Simulation summary

| compound | space group | case | experiment | method | remark | result |
|---|---|---|---|---|---|---|
| CoGaAl2 | Cmcm | (010)-plane biaxial strain: -3% | - | HSE06 | - | density of states within about 0.2 eV of the Fermi level 0.201 states/eV per atom; energy relative to the unstrained cell 15.50 meV/atom; mean in-plane stress, positive in tension -6.509 GPa |
| Nb4W5 | P-3m1 | - | - | PBEsol | - | bulk modulus 256 GPa |
| ScPt5Ga2 | I4/mmm | - | - | r2SCAN | - | energy of formation -0.89 eV per atom |
| GeSe2 | I-42d | at 6 GPa | GeSe2 (P21/c) at ambient pressure: band gap 2.5 eV (crystalline) | r2SCANh | - | calculated smallest direct gap 2.299 eV |
| Rb2PdNiH6 | P-3m1 | - | - | MACE-MPA-0 (machine-learned potential) | - | lowest optical phonon at the zone centre (negative if imaginary) 47.92 cm⁻¹ |
| Sc2VPO8 | I-4m2 | pressure: 3 GPa | - | PBEsol | - | hole mass (harmonic mean over directions) 4.931 m_e |
| KLiNb2Se6 | R3 | - | - | PBEsol | without LO-TO splitting | top optical phonon 291 cm⁻¹ |
| Ba2Ni3P3 | Immm | - | - | PBEsol+DMFT | - | largest lasting moment of a d shell in the paramagnet 0.131 μB; largest instantaneous moment of a d shell 1.000 μB; mass enhancement of the quasiparticles 1.301 |
| Zr3W2 | I4/mmm | - | - | r2SCAN+SOC | - | density of states within about 0.2 eV of the Fermi level 1.427 states/eV per atom |
| IrAsO2F6 | Cmmm | - | - | HSE06+D3 | - | calculated band gap 2.17 eV |
| GeSb6S10 | R-3m | pressure: 1 GPa | - | vdW-DF-C09 | - | calculated band gap 0.32 eV |
| Fe3Rh2PtNi2 | Cm | - | - | HSE06 | - | net moment 1.75 μB per atom |
| K2BaIrO5 | Immm | (001)-plane biaxial strain: +1% | - | r2SCAN | - | density of states within about 0.2 eV of the Fermi level 0.715 states/eV per atom; energy relative to the unstrained cell 1.888 meV/atom; mean in-plane stress, positive in tension 2.108 GPa |
| VCdI4 | C2/m | - | - | rev-vdW-DF2 | - | largest spin moment on one atom 2.574 μB |
| Pd5Ag2Te | I4mm | - | - | optB88-vdW | doubtful: it includes the strain energy of another functional's geometry | energy of formation -0.11 eV per atom |
| MnFe3Co | I4mm | - | - | PBEsol | - | energy of formation 0.04 eV per atom |
| Ti5Zn2Al | I4/mmm | - | - | PET-MAD-S 1.6 (machine-learned potential) | - | elastic constant C44 82.52 GPa; Poisson's ratio (Hill average) 0.282; longitudinal speed of sound in a polycrystal 5.887 km/s; transverse speed of sound in a polycrystal 3.242 km/s; elastic Debye temperature 427.5 K |
| Ga2B2N3As | P3m1 | - | - | rev-vdW-DF2 | - | energy of formation -0.25 eV per atom |
| Nb5Co | Cmmm | - | - | PBEsol | - | volume 16.2 Å³ per atom |
| CoPd2 | C2/m | no spin | - | AM05 | doubtful: it includes the strain energy of another functional's geometry | energy relative to the ferromagnetic start 455.2 meV per Co atom |
| CoIrNiAl | Pmmm | - | - | PBEsol | - | energy of formation -0.33 eV per atom |
| Ti2CoPtSi2 | R3m | - | - | LDA | - | density of states within about 0.2 eV of the Fermi level 0.655 states/eV per atom |
| Zr2YSe4 | P2/m | - | - | PBEsol | - | density of states within about 0.2 eV of the Fermi level 0.485 states/eV per atom |
| Ru3CuAl4 | Cmmm | - | - | PET-OMat-S (machine-learned potential) | - | energy of formation -0.63 eV per atom |
| Ti3Co3RhAl | C222_1 | - | - | r2SCAN | - | density 6.991 g/cm³; mean distance to the nearest neighbour 2.547 Å; lattice constant a 5.993 Å; lattice constant b 11.94 Å; lattice constant c 5.978 Å; mean distance from the Rh site to its 8 nearest neighbours 2.605 Å |
| LuTaO4 | Cmc2_1 | - | - | PBEsol | - | bulk modulus 107 GPa |
| PbGe3 | P-4m2 | - | - | LDA | - | density of states within about 0.2 eV of the Fermi level 0.106 states/eV per atom; shear modulus (Hill average) 28.97 GPa; Young's modulus (Hill average) 73.92 GPa; elastic constant C11 96.96 GPa; elastic constant C12 26.51 GPa; elastic constant C13 41.11 GPa |
| KErS2 | P6_3/mmc | - | - | HISS | - | largest spin moment on one atom 2.996 μB |
| La2CdS4 | Fd-3m | - | - | PBEsol | - | energy of formation -1.63 eV per atom |
| Mn4CoPtNi4 | P4/m | - | - | PBEsol | not the ground state | energy of formation -0.03 eV per atom |
| BrI | Cmcm | (001)-plane biaxial strain: -1% | - | r2SCAN+D3(BJ) | - | volume 36.9 Å³ per atom |
| GeO2 | P2_1/c | at the lattice parameters of TiO2 | unstrained GeO2 (rutile, P42/mnm): band gap 4.68 eV (10 K, optical absorption) | GW (G0W0 from r2SCAN) | - | calculated smallest direct gap 3.411 eV |